Q: What does r2SCAN give for PbSn4Se5 (C2/m) (remark: without LO-TO splitting)?
A: The maximum zone-center phonon frequency (no LO-TO splitting) is 139 cm^-1.

Task: estimate the r2SCAN result for K₂NbBiO₆ (Fm3̄m) (remark: without LO-TO splitting).
Answer: maximum zone-center phonon frequency (no LO-TO splitting) 816 cm^-1

Q: What does rVV10 give for Mg2Al2Te4Se (P-3m1) (-1% uniaxial strain along [1-100]) (remark: without LO-TO splitting)?
A: The maximum zone-center phonon frequency (no LO-TO splitting) is 390 cm^-1.

Task: estimate the PET-OMAD-S+D3(BJ) (machine-learned potential) result for ScInN₂ (I4₁/amd) (remark: without LO-TO splitting).
Answer: maximum zone-center phonon frequency (no LO-TO splitting) 521 cm^-1

Q: What does r2SCAN give for Cs2K2ZnP2 (R-3m) (+1.5% biaxial strain in the (11-20) plane) (remark: without LO-TO splitting)?
A: The maximum zone-center phonon frequency (no LO-TO splitting) is 405 cm^-1.

Task: estimate the rVV10 result for β-As2Te3 (R-3m) (-1.5% uniaxial strain along [0001]) (remark: without LO-TO splitting).
Answer: maximum zone-center phonon frequency (no LO-TO splitting) 181 cm^-1
Experiment gives unstrained As2Te3 (R-3m) a highest zone-centre phonon of 198.3 cm⁻¹ (powder, 295 K, Raman scattering).

Q: What does r2SCAN give for BaTiN2 (I-42d) (at 5 GPa) (remark: without LO-TO splitting)?
A: The maximum zone-center phonon frequency (no LO-TO splitting) is 880 cm^-1.

Q: What does CHGNet 0.3.0 (machine-learned potential) give for AlBAs₂ (R3m) (under an applied pressure of 10 GPa) (remark: without LO-TO splitting)?
A: The maximum zone-center phonon frequency (no LO-TO splitting) is 609 cm^-1.

Q: What does PBEsol give for Ga₄AlPSb₄ (R3m) (remark: without LO-TO splitting)?
A: The maximum zone-center phonon frequency (no LO-TO splitting) is 339 cm^-1.

Q: What does PBEsol give for BaIr2Pd (R3m) (remark: without LO-TO splitting)?
A: The maximum zone-center phonon frequency (no LO-TO splitting) is 193 cm^-1.

Q: What does r2SCAN+rVV10 give for SnSTe (P-3m1) (remark: without LO-TO splitting)?
A: The maximum zone-center phonon frequency (no LO-TO splitting) is 303 cm^-1.

Task: estimate the PBEsol result for MgTiRuIr (F4̄3m) (-1% (111) biaxial strain) (remark: without LO-TO splitting).
Answer: maximum zone-center phonon frequency (no LO-TO splitting) 359 cm^-1

Q: What does PBEsol give for LaNi₂Ga₂ (I4/mmm) (lattice parameters set to LaAg₂Ga₂ values) (remark: without LO-TO splitting)?
A: The maximum zone-center phonon frequency (no LO-TO splitting) is 206 cm^-1.

Task: estimate the MACE-MPA-0 (machine-learned potential) result for Rh₂CuAl (P4/mmm) (remark: without LO-TO splitting).
Answer: maximum zone-center phonon frequency (no LO-TO splitting) 282 cm^-1

Task: estimate the BEEF-vdW result for CuCd₂InSe₄ (Cm) (remark: without LO-TO splitting).
Answer: maximum zone-center phonon frequency (no LO-TO splitting) 188 cm^-1

Q: What does PET-OMat-S (machine-learned potential) give for Cd4ZnSe2Te3 (R3m) (on the lattice of Hg4ZnSe2Te3) (remark: without LO-TO splitting)?
A: The maximum zone-center phonon frequency (no LO-TO splitting) is 179 cm^-1.